Formula, Symmetry, Method, Remark, Result, expt.
cubic cuprous nitride, -, revPBE, the highest polar mode's, TO(Γ) frequency 604 1/cm, -
chalcopyrite copper gallium selenide, -, r²SCAN+D4, -, elastic stiffness constant C33 99.4 GPa; elastic stiffness constant C44 44.5 GPa; elastic stiffness constant C66 45.0 GPa, -
monazite-type cerium orthophosphate, -, HSEsol, -, elastic stiffness constant C33 196 GPa; elastic stiffness constant C44 54.1 GPa; elastic stiffness constant C66 49.7 GPa, -
wurtzite CdSe, P63mc, r²SCAN+rVV10, -, static dielectric constant κ 9.7, static permittivity = 10 (300 K)
vulcanite CuTe, Pmmn, MS2, -, longitudinal sound velocity 2.31 km/s; speed of sound (shear) 1.40 km/s; characteristic Debye temperature Θ 151 K, -
Magnéli phase V5O9, -, optB88-vdW, -, spin moment at the V site 1.22 μB, -
Pb3(B3O7)(NO3), Pnma, HSE06+D3, -, computed Eg^dir 4.57 eV, -
galena (lead sulphide), #225, "r²SCAN+rVV10, at 300 K with vibrations", -, average volume per atom 26.8 Å3/atom, "volume = 25.91 Å³/atom (150 K, diffraction)"